Simulation summary

Task: estimate the r²SCAN-L result for scheelite-type LuVO4 (I41/a) (+2.4% biaxial strain in the (110) plane).
Answer: energy relative to the unstrained cell 9.012 meV/atom and mean in-plane stress, positive in tension 5.608 GPa

Q: What does DD-RSH-CAM give for cubic barium hexafluoropalladate(IV) (BaPdF6) (Fm-3m)?
A: The calculated smallest direct gap is 9.100 eV.

Q: What does r²SCAN+D3(BJ) give for alpha-perfluoromethane (C2/c)?
A: The volume is 12.6 Å³/atom.
Measurements on CF4 (C2/c) find a volume of 13.32 Å³/atom (diffraction).

Q: What does MACE-MPA-0 (machine-learned potential) give for orthorhombic AlGa3NAs3 (Pmm2) (remark: without LO-TO splitting)?
A: The highest zone-center phonon frequency is 423 cm-1.

Q: What does PET-OMat-S (machine-learned potential) give for Y3Au2In (P4/mmm) (remark: without LO-TO splitting)?
A: The highest zone-center phonon frequency is 158 cm-1.

Q: What does r2SCAN give for rhombohedral CdPbAg2Cl6 (R3)?
A: The mean electronic relative permittivity is 3.908, the long-wavelength refractive index (mean over directions) is 1.977 and the birefringence (extraordinary less ordinary index) is -0.021.

Task: estimate the PBEsol result for monoclinic SnCaAu2S3Te (Cm).
Answer: volume 25.6 Å³/atom

Task: estimate the PBEsol result for rhombohedral nickelous oxide (NiO) (R-3m) (-3% [1-100] uniaxial strain).
Answer: net magnetic moment 0.00 μB/atom

Task: estimate the HSE06 result for TaCo2B2 (I4/mmm).
Answer: formation energy -0.37 eV/atom

Q: What does PBEsol give for tetragonal Bi4Sc7Zr (I-42m) (using the ZrSc7Sb4 cell parameters)?
A: The lowest optical phonon at the zone centre (negative if imaginary) is 59.00 cm⁻¹.

Task: estimate the PBEsol result for trigonal SnGe2STe2 (P3m1) (at a pressure of 4 GPa).
Answer: volume 23.6 Å³/atom

Q: What does r2SCAN give for BaCaAu2AsP (C2/m)?
A: The density is 7.822 g/cm³, the mean distance to the nearest neighbour is 2.761 Å, the lattice constant a is 18.65 Å, the lattice constant b is 4.413 Å, the lattice constant c is 7.662 Å and the β of the conventional cell is 114.2 °.